crystal; space group; system; theory; volume per atom [Å^3/atom]; measured
α-LiAlO2; R-3m; +1.6% uniaxial strain along [1-100]; rigid-ion Morse (force field); 8.0; unstrained LiAlO2 (P41212): volume = 10.52 Å³/atom (diffraction)
MgZn2S3; Cm; Cm ordered phase; LDA; 19.7; -
MgMn3S4; P-4m2; -; LDA; 19.6; -
10H-ZnS; P6_3mc; starting from P63mc structure 1; PBEsol; 19.2; volume = 19.76 Å³/atom (10-layer polytype, diffraction)
simple cubic Sn; -; -; AM05; 28.0; Sn (I41/amd): volume = 27.05 Å³/atom (diffraction)
AuCl; P63mc; -; PBEsol+U; 21.6; -
Ga2NAs; R3m; -; CHGNet 0.3.0 (machine-learned potential); 17.4; -
TiTe2; P6_3/mmc; -; rev-vdW-DF2; 27.5; TiTe2 (P-3m1): volume = 26.76 Å³/atom (diffraction)
Mg4Ga2O7; P63/mmc; -; PBEsol; 11.2; -
TiVS4; P-3m1; -; PBE+D3(BJ); 17.0; -
stannite Cu2ZnGeSe4; -; +3% biaxial strain parallel to (001); PBE+D3(BJ); 22.4; unstrained Cu2ZnGeSe4 (I-42m): volume = 21.73 Å³/atom (diffraction)
L11 PtCu; R-3m; +2% biaxial strain in the (0001) plane; EAM (force field); 13.1; -